At the PBE level, rutile TiO2 shows a ΔHf of -3.04 eV atom⁻¹. In experiments on it, the formation enthalpy is -218 kcal/mol (rutile).
According to PBEsol, O substituting for N (ON) (site 6 of 6) in trigonal Ga5AlN6 (P3m1) (dopant: O, 16.7%) has a computed max. energy gap near EF of 0.658 eV and a computed electronic gap between occupied and empty levels of 0.000 eV.
According to PBEsol, a neutral O vacancy defect (VO) (next to 3 Ga) in rhombohedral InGaZnO4 (R3m) (supercell size: 28 atoms, reference: pure elements) has a defect formation energy of 4.31 eV.
According to PBEsol, a (100) slab of tetragonal Al3Sn (I4/mmm) (10.6 Å thick) has a density of states within about 0.2 eV of the Fermi energy of 0.404 states/eV per atom.
At the PBE+D3 level, the neutral H interstitial (H_i) in hexagonal KHgAs (P63/mmc) (24 atoms/cell) shows a computed electronic gap between occupied and empty levels of 0.000 eV.
At the PBE+D3(BJ) level, a nanosheet of monoclinic La2C2IBr (Cm) (2 layers thick) (remark: doubtful) shows an electron work function of 4.63 eV.
According to PBEsol, PdNiGeSi (P21) has a density of states within about 0.4 eV of the Fermi energy of 0.336 states/eV per atom.
According to SevenNet-0 (machine-learned potential), a neutral H interstitial in NbO (Pm-3m) (24-atom cell, O-rich) has a defect formation energy of 0.54 eV.
According to RPBE, the (010) surface of ScGaAlN3 (Imm2) (8.7 Å film) has an ionization potential of 4.29 eV.
At the PET-OMat-S (machine-learned potential) level, a (001) slab of tetragonal Hf2TiCN2 (I4/mmm) (20.6 Å thick) shows a surface energy γ of 0.75 J m⁻².
At the PBEsol0 level, C substituting for N (CN) in cubic spinel Ge3N4 (1 out of 16) shows a computed max. energy gap near EF of 1.568 eV, a computed electronic gap between occupied and empty levels of 0.000 eV, a net magnetic moment of the simulation cell (spin only) of 1 Bohr magnetons and a largest local magnetic moment (spin contribution) of 0.351 Bohr magnetons.
According to r²SCAN, Pb substituting for Al (PbAl) (site 3 of 4) in kyanite (Al2SiO5) (P-1) (1 out of 8) has a computed max. energy gap near EF of 3.330 eV and a computed electronic gap between occupied and empty levels of 0.000 eV. In the lab, undoped Al2SiO5 (kyanite, P-1) shows a band gap of 9.4 eV (300 K, normal-incidence specular reflectance).
According to r²SCAN, a nanosheet of monoclinic ordered PtS0.5Se1.5 (P2/m) (2 layers thick) has a CBM depth below vacuum of 4.67 eV.
According to LDA, the (110) surface of FeAl (Pm-3m) (4.1 Å film) has a computed electronic band gap of 0.00 eV. As measured, bulk FeAl (Pm-3m) has a band gap of 0 eV (metallic, no gap).
At the PBEsol level, MgIn (R-3m) shows a density of states within about 0.4 eV of the Fermi energy of 0.394 states/eV per atom, a G_Hill of 19.31 GPa, an isotropic Young's modulus in the Voigt–Reuss–Hill (VRH) scheme of 50.79 GPa, a second-order elastic constant C11 of 63.89 GPa, a second-order elastic constant C12 of 35.76 GPa and a second-order elastic constant C13 of 34.72 GPa.
According to r²SCAN, tetragonal WSi2 (remark: doubtful: it includes the strain energy of another functional's geometry) has a ΔHf of -0.30 eV atom⁻¹. As measured, it has a formation enthalpy of -0.318 eV/atom (C11 tetragonal).
According to HSE06@PBE, the (10-10) surface of Al6SbAs5 (P31m) (18.3 Å film) has a computed electronic band gap of 1.92 eV.
At the r²SCAN level, tetragonal KMgScN2 (P-4m2) shows a computed max. energy gap near EF of 1.938 eV and a computed electronic gap between occupied and empty levels of 1.938 eV.
At the SevenNet-l3i5 (machine-learned potential) level, vanadium substituting for Pt in a sheet of PtTe2 (1 out of 12) shows a substitutional energy of 0.63 eV.
According to PBEsol, a (11-20) slab of rhombohedral Al2O3 (R3m) (4.5 Å thick) has an avg. NN distance rNN of 1.774 Å, a distance between the top and bottom atomic planes of the slab of 4.179 Å and a shortest interatomic contact of 1.721 Å.
At the PBEsol level, tetragonal SrPbTi2O6 (I-42m) shows a relative permittivity εr (electronic contribution, averaged over directions) of 7.500 and an isotropically averaged refractive index n(λ → ∞) of 2.739. Measurements on Pb0.5Sr0.5TiO3 (alloy) find a refractive index of 2.27 (film, at 532 nm).
At the optB88-vdW level, a (001) slab of monoclinic ordered Hf0.5Ti0.5O2 (C2/m) (6.5 Å thick) shows a CBM depth below vacuum of 4.73 eV.
According to LDA, a (100) slab of orthorhombic HfTiN (Pmn21) (7.8 Å thick) (remark: doubtful: it includes the strain energy of another functional's geometry) has a surface energy γ of 3.01 J m⁻².
At the PBEsol level, tetragonal MgSnS2 (P4/mmm) (remark: doubtful: it includes the strain energy of another functional's geometry) shows a ΔHf of -0.87 eV atom⁻¹.